Simulation summary

Formula	Symmetry	System	Theory	Result	expt.
(100) Ir₂Nb₂Mg surface	No. 127	thickness t = 15.3 Å	DFT-r2SCAN	density of states within about 0.2 eV of the Fermi level 0.826 states/eV per atom	-
CsCl-type CoSi	No. 221	iron incorporated on the silicon sublattice, 1-in-16 replacement	DFT-r2SCAN	substitution energy -0.60 eV	-
Zn₄Mg₂Se₄TeS	No. 8	-	DFT-HSE06	energy of formation -0.99 eV per atom	-
VAgK₂S₄	No. 70	-	PET-MAD-S 1.6+D3(BJ) (machine-learned potential)	volume 25.0 Å³ per atom	volume 26.18 Å³/atom (diffraction)
Cd4TeSe2S	Cm	-	SevenNet-l3i5 (machine-learned potential)	transverse speed of sound in a polycrystal 1.575 km/s; elastic Debye temperature 169.1 K	-
ordered Ta₁.₅Nb₀.₅O₅	No. 8	nitrogen incorporated on the oxygen sublattice (site 8 of 8), x_N = 5%	LAK	calculated widest gap near the Fermi level 1.769 eV; calculated gap between filled and empty levels 1.769 eV	-
IrCo	I41/amd	(001) surface, 5.6 Å film	rVV10	net moment 0.41 μB per atom	-
(111) Al₂Y₆O surface	No. 225	thickness t = 10.9 Å	DFT-HSE06	density of states within about 0.2 eV of the Fermi level 0.924 states/eV per atom	-